hexagonal CrSi₂ by HSE06 => calculated maximum gap around the Fermi energy 1.387 eV, calculated ε(lowest unoccupied) − ε(highest occupied) 1.387 eV [observed: band gap 0.4 eV (hexagonal C40, quoted from earlier experiments)]
triclinic CaAsSe₃ in P1, I atom occupying a Se lattice site (site 4 of 6), substituted fraction x = 1/18 by r2SCAN (remark: doubtful: the cell, or its vacuum, may be too small for this result) => calculated maximum gap around the Fermi energy 0.306 eV
In3Al2P5 in C2 by DD-PBE0 => calculated maximum gap around the Fermi energy 2.134 eV, calculated ε(lowest unoccupied) − ε(highest occupied) 2.134 eV [observed: In3Al2P5 (alloy, P63mc): band gap 2.23 eV (nanostructure, 300 K, photoluminescence)]
monoclinic magnesium mercury zinc telluride MgHg₂Zn₃Te₆ in Cm by rSCAN => calculated maximum gap around the Fermi energy 0.873 eV, calculated ε(lowest unoccupied) − ε(highest occupied) 0.873 eV